Calculated properties

HSE predicts that Ba2MnSnO6 (Fm-3m) has a theoretical Eg^dir of 1.70 eV and a theoretical band gap with SOC of 1.59 eV.
HSE gives ClGa (C2/m) a theoretical Eg^dir of 1.33 eV and a theoretical band gap with SOC of 1.26 eV.
r²SCAN predicts that CaPu₂Se₄ (I4̄2d) has a theoretical Eg^dir of 0.70 eV and a theoretical band gap with SOC of 0.45 eV.
HSE predicts that Fr2WBr6 (Fm-3m) has a theoretical Eg^dir of 1.36 eV.
r²SCAN predicts that CoNpS₃Tl (Cmcm) has a theoretical Eg^dir of 0.44 eV and a theoretical band gap with SOC of 0.43 eV.
GW (G0W0@HSE06) gives FeN (F4̄3m) a theoretical Eg^dir of 2.32 eV, a theoretical band gap with SOC of 1.43 eV, a quasiparticle renormalization factor Z at the VBM of 0.77 and a quasi-particle pole strength at the conduction band bottom of 0.73.
GW (G0W0@r²SCAN) predicts that Y3TaO7 (Cmcm) has a theoretical Eg^dir of 5.88 eV, a quasiparticle renormalization factor Z at the VBM of 0.77, a quasi-particle pole strength at the conduction band bottom of 0.81, a theoretical band gap with SOC of 5.69 eV and a theoretical SOC-corrected minimum direct gap of 5.80 eV.
HSE gives La₄MnOSe₆ (P6₃mc) a theoretical Eg^dir of 2.94 eV.
HSE gives Ag₂AuCl₆Zn (P1) a theoretical Eg^dir of 1.74 eV and a theoretical band gap with SOC of 1.67 eV.
HSE predicts that (NH4)2C6O8N6 (C2/m) has a theoretical Eg^dir of 1.97 eV and a theoretical band gap with SOC of 1.64 eV.
HSE predicts that β-Br₈Nb₃ has a theoretical Eg^dir of 1.26 eV. Experimentally, it has an optical gap of 0.37 eV (layer-dimerized low-temperature phase, single crystal, FTIR transmission spectroscopy).
HSE gives Br₂HgN₂ (C2/m) a theoretical Eg^dir of 4.12 eV, a theoretical band gap with SOC of 3.98 eV and a theoretical SOC-corrected minimum direct gap of 4.06 eV.
HSE predicts that pseudowollastonite-type O₃SiSr has a theoretical Eg^dir of 6.48 eV and a theoretical band gap with SOC of 6.43 eV.
HSE predicts that CeO₆Te₂ (P2₁/c) has a theoretical Eg^dir of 2.74 eV, a theoretical band gap with SOC of 2.61 eV and a theoretical SOC-corrected minimum direct gap of 2.61 eV.
HSE predicts that AlSc₃Se₆ (Cmc2₁) has a theoretical Eg^dir of 2.15 eV and a theoretical band gap with SOC of 2.12 eV.
r²SCAN+rVV10 predicts that Br₄CeCl₂K₂ (C2/m) has a theoretical Eg^dir of 1.46 eV.